Calculated properties

At the DFT (PBE) level, PtPd2NiSi4 (space group Pm) shows a density of states within about 0.4 eV of the Fermi energy of 0.289 states/eV per atom.
As measured, MgO (Fm-3m) has an electron affinity of 0.85 eV. At the HSE06 hybrid DFT level, the (10-10) surface of wurtzite MgO (space group P63mc) (11.4 Å film) shows an electron affinity χ of 2.19 eV.
According to HSE06 hybrid DFT, hexagonal LiS (lithium disulfide) (space group P$\bar{6}$2m) has a calculated band-gap energy of 0.99 eV.
At the rVV10 level, Ge4SeS3 (space group R3m) shows an atomic volume of 22.7 A^3/atom.
According to DFT (PBE), FeAl2F9 (space group P-3m1) has an a-axis lattice constant of 5.289 angstrom and a lattice constant c of 6.507 angstrom.
According to r2SCAN+D4, a sheet of In3TeSeS (space group Cm, monoclinic) (1 layer) has an electron affinity χ of 4.13 eV.
According to MEAM (force field), CoCu (space group P-6m2) has a bulk modulus B$_{0}$ of 197 GPa.
At the PET-OMat-S (machine-learned potential) level, the neutral P self-interstitial in monoclinic GaP (gallium phosphide) (space group C2/m) (36-atom supercell at -1% equibiaxial strain parallel to (11$\bar{2}$0), Ga-rich growth conditions) shows an energy of formation of 3.50 eV.
At the rSCAN level, rocksalt magnesium selenide (space group Fm$\bar{3}$m) shows an atomic volume of 20.3 A^3/atom.
At the r2SCAN meta-GGA level, a substitutional Mg impurity at the Sc site in rhombohedral AlSb$_{2}$Sc (space group R3m) (site fraction 1/7) (remark: doubtful) shows a cell spin magnetic moment of 0.302 μB and a largest local magnetic moment (spin contribution) of 0.017 μB.
At the DFT-LDA level, chalcopyrite cadmium silicon arsenide shows an atomic volume of 23.2 A^3/atom.
At the MACE-MPA-0+D3(BJ) (machine-learned potential) level, beta-InSe (space group P63/mmc) shows an atomic volume of 30.4 A^3/atom.
According to DFT-LDA, a (110) slab of tetragonal CoIn$_{2}$Ni (space group P4/mmm) (8.6-Å-thick slab) has a mean nearest-neighbor separation of 2.589 angstrom, a separation of the film's two opposite outermost atomic planes of 6.811 angstrom and a smallest interatomic separation of 2.527 angstrom.
At the DFT (PBEsol) level, a neutral vacant Mg site in trirutile magnesium antimonate (supercell size: 36 atoms) shows a mean radial shift ⟨Δr⟩ of the defect's first neighbours (negative if inward) of 0.041 angstrom and a largest atomic shift in the host crystal of 0.066 angstrom.
At the r2SCAN meta-GGA level, monoclinic GeNi$_{2}$Si (space group P2$_{1}$/m) shows a DOS at E$_{F}$ of 0.253 states/eV per atom.
According to MACE-MPA-0 (machine-learned potential), hexagonal FeTe$_{2}$Zr$_{6}$ (space group P$\bar{6}$2m) has a formation energy of -0.54 eV/atom.
At the DFT (PBEsol) level, Mg (space group Fm-3m) shows a density of states within about 0.2 eV of the Fermi energy of 0.481 states/eV per atom and an average v$_{F}$ of 10.87 10⁵ m/s.
Measurements on NiSi (Pnma) find a volume of 12.10 Å³/atom (diffraction). According to MACE-MPA-0 (machine-learned potential), MnP-type nickel monosilicide has an atomic volume of 12.1 A^3/atom.
At the MACE-MPA-0+D3(BJ) (machine-learned potential) level, a neutral Se vacancy (site 1 of 6) in InGaSe2 (space group P3m1) (36-atom cell, from the pure elements) shows an energy of formation of 2.90 eV.
According to WC, a substitutional As impurity at the Ge site (site 2 of 2) in rhombohedral CGe$_{2}$Si$_{5}$ (space group R3m) (site fraction 1/8) has a density of states within about 0.4 eV of the Fermi energy of 0.118 states/eV per atom.
At the DFT (PBE) level, a substitutional P impurity at the C site (next to 3 Hf and 3 Zr) in trigonal C$_{3}$Hf$_{2}$Zr (space group P$\bar{3}$m1) (site fraction 1/12) (remark: doubtful: it includes the strain energy of another functional's geometry) shows a substitution energy E$_{sub}$ of 0.34 eV.
According to r2SCAN+D3(BJ), a sheet of Sn3SSe5 (space group Cm) (1 layer) (remark: doubtful) has an electron affinity χ of 5.16 eV.
At the PET-MAD-S 1.6+D3(BJ) (machine-learned potential) level, rhombohedral BiSbSeTe$_{2}$ (space group R3m) shows a G$_{H}$ of 18.94 GPa, a Hill-averaged Young's modulus of 47.45 GPa, a C11 of 68.26 GPa, a C12 of 20.30 GPa, a C13 of 19.53 GPa and a C33 of 40.87 GPa.
At the r2SCAN meta-GGA level, a (0001) slab of phenacite-type germanium nitride (7.8-Å-thick slab) shows an electron affinity χ of 4.97 eV.